Calculations on a (110)-oriented slab of intermetallic Au5Ag (approx. thickness: 8 Å, orientation: {210} (parent cubic basis), substitution: Pd for outermost Au) with DFT-LDA yield a calculated Eg of 0.0 eV.
With HSE06@PBE, we obtain for aluminum indium oxide (AlIn7O12) (space group P1, triclinic) a calculated Eg of 2.7 eV.
With HSE06@PBE, we obtain for ZrSiO4 (space group F-43m, cubic) a calculated Eg of 6.5 eV. In experiments on ZrSiO4 (body-centred tetragonal, I41/amd), the band gap is 6.5 eV (approximate experimental value).
Calculations on SbSeI (space group Pnma, orthorhombic) with TPSS yield a calculated Eg of 1.4 eV. Experiment gives it a band gap of 1.71 eV.
Calculations on a (100)-oriented slab of intermetallic AgCu2Sn (slab thickness of about 9 Å, indexed in the ordered cell, Sn atoms nearest the surface replaced with In) with DFT (PBE) yield a calculated Eg of 0.0 eV.
Calculations on the (11-20) surface plane of sodium chromium sulfide (NaCrS2) (space group P-3m1, trigonal) (slab thickness = 5.3 Å) with DFT (PBEsol) yield a calculated Eg of 0.0 eV.
With BLYP, we obtain for titanium vanadium silicide (TiVSi4) (space group Amm2, orthorhombic) a calculated Eg of 0.0 eV.
With HSE06@PBE, we obtain for the (100) surface of LiP5 (space group Pna21) (5.2 Å film) a calculated Eg of 1.3 eV.
With DFT (PBEsol), we obtain for the (001) surface plane of intermetallic WMo (space group P21/m, monoclinic) (slab thickness = 15.4 Å) a calculated Eg of 0.0 eV.
With HSE06@PBE, we obtain for the (0001) surface plane of corundum-type In2O3 (slab thickness = 4.9 Å) a calculated Eg of 2.6 eV. When bulk In2O3 (corundum (α), R-3c) is measured, the optical gap is 3.7 eV.
Calculations on the (11-20) surface plane of yttrium scandium aluminum nitride (YScAlN3) (space group P3m1, trigonal) (slab thickness = 9.5 Å) with DFT (PBEsol) yield a calculated Eg of 0.9 eV.
Calculations on hexagonal CdTe with PBEsol+D3(BJ) yield a calculated Eg of 0.9 eV. Measurements on CdTe (P63mc) find a band gap of 1.47 eV (film, UV-Vis absorption).